DFT results

| crystal | space group | system | functional | remark | result | lab value |
|---|---|---|---|---|---|---|
| In2Ga6P7As | Cm | - | vdW-DF3-opt1 | - | computed maximum bandgap in the neighbourhood of the Fermi energy 0.742 eV; computed gap between the highest occupied and lowest unoccupied levels 0.742 eV | - |
| CdAl2SnO6 | No. 146 | neutral Sn monovacancy, calculated in a cell of 40 atoms | DD-r2SCANH | - | computed maximum bandgap in the neighbourhood of the Fermi energy 1.796 eV; computed gap between the highest occupied and lowest unoccupied levels 0.000 eV; total spin moment ms of the cell 4 μB; maximum spin magnetic moment on a single atom 0.773 μB | - |
| BaSrZnAs2 | No. 36 | - | DFT (r2SCAN) | - | computed maximum bandgap in the neighbourhood of the Fermi energy 0.823 eV; computed gap between the highest occupied and lowest unoccupied levels 0.823 eV | - |
| Na2AcSbTe4 | No. 10 | Bi atom occupying a Te lattice site (next to 2 Ac, 3 Na and 1 Sb), 1/16 substitution | hybrid DFT (HSE06) | doubtful: the cells may differ in a second way, such as a distortion that only some of them made, so their differences needn't come from the stated change | computed maximum bandgap in the neighbourhood of the Fermi energy 1.223 eV | - |
| ordered Sn0.375Ge0.375Si0.25 | No. 25 | - | HSE12 | - | computed maximum bandgap in the neighbourhood of the Fermi energy 0.450 eV; computed gap between the highest occupied and lowest unoccupied levels 0.450 eV | - |
| RaSr3S4 | No. 65 | Y atom occupying a Sr lattice site (site 2 of 2), dopant: Y, 16.7% | LDA+SOC | - | computed maximum bandgap in the neighbourhood of the Fermi energy 1.595 eV; computed gap between the highest occupied and lowest unoccupied levels 0.000 eV | - |
| α-Zn3P2 | P42/nmc | Se substituting for Zn (site 3 of 3), 1 in 24 | PBEsol0 | - | computed maximum bandgap in the neighbourhood of the Fermi energy 1.784 eV; computed gap between the highest occupied and lowest unoccupied levels 1.784 eV | undoped Zn3P2 (tetragonal, P42/nmc): band gap = 1.5 eV (direct) |
| Rb3BAs2 | C2/c | Ga substituting for B, 25% Ga | r2SCAN+D4 | - | computed maximum bandgap in the neighbourhood of the Fermi energy 1.697 eV; computed gap between the highest occupied and lowest unoccupied levels 1.697 eV | - |
| Sr3SeTe2 | No. 164 | neutral Sr monovacancy (next to 3 Se and 3 Te), calculated in a cell of 24 atoms | hybrid DFT (HSE06) | - | computed maximum bandgap in the neighbourhood of the Fermi energy 2.616 eV; computed gap between the highest occupied and lowest unoccupied levels 0.000 eV | - |
| H4CdCN2OCl2 | No. 2 | S atom occupying an O lattice site, 1/4 substitution | TASK | - | computed maximum bandgap in the neighbourhood of the Fermi energy 4.739 eV; computed gap between the highest occupied and lowest unoccupied levels 4.739 eV | - |
| AgInSe2 | R-3m | Au substituting for In, 1 in 7 | hybrid DFT (HSE06) | - | computed maximum bandgap in the neighbourhood of the Fermi energy 0.768 eV; computed gap between the highest occupied and lowest unoccupied levels 0.768 eV | undoped AgInSe2 (chalcopyrite, I-42d): band gap = 1.24 eV (direct) |
| NaZnSeH | No. 166 | - | DD-RSH-CAM | - | computed maximum bandgap in the neighbourhood of the Fermi energy 4.207 eV; computed gap between the highest occupied and lowest unoccupied levels 4.207 eV | - |
| SbTeCl | - | neutral Te-on-Cl antisite in a sheet, 36-atom cell | DFT (r2SCAN) | - | computed maximum bandgap in the neighbourhood of the Fermi energy 1.346 eV; computed gap between the highest occupied and lowest unoccupied levels 0.000 eV | - |
| Ti2GeO6 | No. 15 | - | HSEsol | - | computed maximum bandgap in the neighbourhood of the Fermi energy 5.671 eV; computed gap between the highest occupied and lowest unoccupied levels 5.671 eV | - |
| Sb2S3 (antimony trisulfide) | No. 2 | Pb atom occupying a Sb lattice site (site 3 of 4), 1/16 substitution | vdW-DF3-opt1 | doubtful: the cells may differ in a second way, such as a distortion that only some of them made, so their differences needn't come from the stated change | computed maximum bandgap in the neighbourhood of the Fermi energy 1.289 eV | undoped Sb2S3 (stibnite, orthorhombic, Pnma): band gap = 1.71 eV (powder, UV-vis reflectance) |
| ordered Mg0.375Cd0.25Zn0.375S | No. 6 | Se atom occupying a S lattice site (site 6 of 8), 1/16 substitution | B3PW91 | - | computed maximum bandgap in the neighbourhood of the Fermi energy 3.273 eV; computed gap between the highest occupied and lowest unoccupied levels 3.273 eV | - |